{"formula": "As4 Ge3", "sg": "Fd-3m", "xc": "OFR2", "volume per atom [Å³ per atom]": 22.0}
{"formula": "Hf1 Ir6 Ru1", "sg": "P4/mmm", "xc": "r2SCAN", "volume per atom [Å³ per atom]": 14.7}
{"formula": "AgCNS", "sg": "Pnnm", "xc": "PBEsol", "volume per atom [Å³ per atom]": 19.6, "measured": "volume 20.16 Å³/atom (diffraction)"}
{"formula": "Ti4Cu", "sg": "I4/m", "xc": "PBEsol", "volume per atom [Å³ per atom]": 15.5}
{"formula": "As3 Mg1 P1", "sg": "Pc", "xc": "PET-MAD-S 1.6+D3(BJ) (machine-learned potential)", "volume per atom [Å³ per atom]": 21.8}
{"formula": "MAX-phase Zr2InN", "xc": "r2SCAN+SOC", "volume per atom [Å³ per atom]": 17.5}
{"formula": "Ga4 In1 P4 Sb1", "sg": "R3m", "xc": "PBEsol", "volume per atom [Å³ per atom]": 22.7}
{"formula": "As1 Sb1 Sc2", "sg": "P4/mmm", "xc": "PBEsol", "volume per atom [Å³ per atom]": 22.3}
{"formula": "Mo2 S2 Se1 Te1", "sg": "P3m1", "xc": "optB88-vdW", "volume per atom [Å³ per atom]": 21.2}
{"formula": "Cd1 N12 Zn1", "sg": "P1", "xc": "HSE06", "volume per atom [Å³ per atom]": 16.2}
{"formula": "Mg6 S8 Zr1", "sg": "Fm-3m", "xc": "PBEsol", "volume per atom [Å³ per atom]": 18.6}
{"formula": "Cd2 Mg2 S1 Te3", "sg": "Cm", "xc": "PBEsol", "volume per atom [Å³ per atom]": 30.9}